[WC+U] LiFeSn2O6 (R3), spins up-up-down: magnetization M = 0.17 μ_B/atom
[SOGGA] Mo3Ni2O8 (P6_3mc) (remark: doubtful: a label or description may not fit the structure that was computed): magnetization M = 0.30 μ_B/atom
[r²SCAN] CoFe5GeMn (P2/m), (100) plane strained biaxially by +3%: magnetization M = 2.26 μ_B/atom
[MS1] PtRhCo8 (P4/m): magnetization M = 1.59 μ_B/atom
[optPBE-vdW] CoSSe (Pmn2_1), collinear AFM, moments changing sign from one (110) plane to the next: magnetization M = 0.00 μ_B/atom
[r²SCAN+rVV10] alpha-MnMoO4-type CrO4V: magnetization M = 0.50 μ_B/atom
[LDA] Br6CuRu (C2/m): magnetization M = 0.13 μ_B/atom
[PBEsol+SOC] MnFeSe2 (P-4m2), -1.5% uniaxial strain along [001]: magnetization M = 0.87 μ_B/atom
[r²SCAN] WRuCo4 (F-43m): magnetization M = 1.27 μ_B/atom
[PBEsol] CoTi8Zn3 (P4/mmm), shear strain of +1.5% between the [110] and [001] directions: magnetization M = 0.02 μ_B/atom
[r²SCAN+D3(BJ)] S8Sb3V (R-3m): magnetization M = 0.16 μ_B/atom
[HSE06] Co4Si5Ta (P4/mmm), lattice parameters set to TaCo4Al5 values: magnetization M = 0.39 μ_B/atom
[LDA] Co6PtRh (P-6m2): magnetization M = 1.34 μ_B/atom
[BEEF-vdW] C10H8Br2F2Sb2Ni (P-1), lattice parameters set to C10H8Br2F2Sb2Pt values: magnetization M = 0.05 μ_B/atom
[r²SCAN] Co4MnS8V (R3m): magnetization M = 0.42 μ_B/atom
[r²SCAN] Y2Co4Si3P (P4mm): magnetization M = 0.14 μ_B/atom
[PBEsol+SOC] MnRbS2 (I-4m2) (remark: not the ground state): magnetization M = 1.00 μ_B/atom
[r²SCAN+SOC] FeNiPt2 (P4/mmm), (001) plane strained biaxially by -0.75%: magnetization M = 1.26 μ_B/atom
[PBEsol+SOC] Co3Sb4Sr2 (P-4m2) (remark: doubtful): magnetization M = 0.22 μ_B/atom
[LDA] Ni5Rh3 (I-4m2): magnetization M = 0.37 μ_B/atom
[r²SCAN] LiRuBi2O6 (R3) (remark: not the ground state): magnetization M = 0.30 μ_B/atom
[HSE06] Co2MnSn (Fm-3m), uniaxial strain ε = +3% along [110] (remark: doubtful: the cells may be in different spin or electronic states, so their differences needn't come from the stated change): magnetization M = 1.56 μ_B/atom [expt.: unstrained Co2MnSn (Fm-3m): saturation moment per atom 1.27 μB (saturation magnetisation)]
[mBEEF] Co7Nb2 (C2/m): magnetization M = 0.94 μ_B/atom
[HISS] Hf5Mn4Cu (P4/mmm) (remark: doubtful: it relaxed to a cell whose proportions differ from the given one's by over 8%): magnetization M = 0.76 μ_B/atom